Compound	Symmetry	Functional	Result	measured
Ba$_2$AuO$_2$Br	R$\bar{3}$m	PBEsol	lowest zone-centre optic mode frequency (negative when imaginary) 42.06 cm-1; mean high-frequency relative permittivity 3.929; direction-averaged n(0) 1.982; birefringence (n$_e$ − n$_o$) 0.014	-
mercury chromium fluoride (HgCrF$_6$)	R$\bar{3}$	HSE06	cell volume per atom 14.9 Å3/atom	volume 13.54 Å³/atom (diffraction)
Al$_3$N$_2$P	P3m1	HISS	B$_0$ 155 GPa	-
MgTi$_2$CSn	P4/mmm	HISS	DOS within ~0.4 eV of E$_F$ 0.435 states/eV per atom; Γ-point frequency of the computational cell's topmost phonon branch 658.3 cm-1	-